Calculated properties

* orthorhombic Cd2ZnSe3 (space group No. 44): mBEEF volume per atom 27.1 Å³ per atom
* tetragonal La2TaNb3Ru6 (space group No. 107): BEEF-vdW volume per atom 18.3 Å³ per atom
* trigonal CsLiGeF6 (space group No. 149), -3% (0001) biaxial strain: r²SCAN volume per atom 16.0 Å³ per atom
* CsIn4Cl5 (space group I4/m): r²SCAN volume per atom 35.2 Å³ per atom
* orthorhombic SiS2 (space group Ibam), +1.5% uniaxial strain along [100]: HSE06+D3 volume per atom 26.3 Å³ per atom [observed: unstrained SiS2 (Ibam): volume = 24.96 Å³/atom (diffraction)]
* triclinic Ta2NbRu3Ni3Cu3 (space group No. 2): HSE12s volume per atom 13.1 Å³ per atom
* rhombohedral RbRhTe2 (space group No. 160): vdW-DF2 volume per atom 33.3 Å³ per atom
* tetragonal SnSi7C8 (space group No. 115): r2SCAN+rVV10 volume per atom 10.9 Å³ per atom
* rhombohedral Ga2Al3P2Sb3 (space group No. 160): PBEsol volume per atom 25.2 Å³ per atom
* orthorhombic GeS2 (space group No. 72): LDA volume per atom 23.7 Å³ per atom [observed: GeS2 (I-42d): volume = 22.88 Å³/atom (diffraction)]
* Sc2Ga2AlN5 (space group R3m): r2SCAN+D3(BJ) volume per atom 9.8 Å³ per atom
* rhombohedral In2B3As2Sb3 (space group No. 160): PBEsol volume per atom 21.2 Å³ per atom
* rhombohedral BaCdO2 (space group No. 166): PET-OMAD-S (machine-learned potential) volume per atom 16.3 Å³ per atom [observed: BaCdO2 (Pnma): volume = 16.86 Å³/atom (diffraction)]
* rhombohedral CS14 (space group No. 166), at 4.5 gigapascals: r2SCAN+D3(BJ) volume per atom 20.8 Å³ per atom [observed: CS14 (R-3m) at ambient pressure: volume = 25.30 Å³/atom (diffraction)]
* tetragonal Ti2AgH2 (space group No. 139): OFR2 volume per atom 10.8 Å³ per atom
* Zr2CS MAX phase (space group P63/mmc): PBEsol volume per atom 15.0 Å³ per atom [observed: volume = 15.12 Å³/atom (diffraction)]